MgPt2 [Fd-3m] by PBEsol → bulk modulus B0 177 GPa
rock salt PuAs by MACE-MPA-0 (machine-learned potential) → bulk modulus B0 72 GPa [observed: bulk modulus 69 GPa]
cubic TiTaCr4 [#216] by SevenNet-0 (machine-learned potential) → bulk modulus B0 227 GPa
tetragonal Fe4Rh5Zn [#123] by MACE-MPA-0 (machine-learned potential) → bulk modulus B0 191 GPa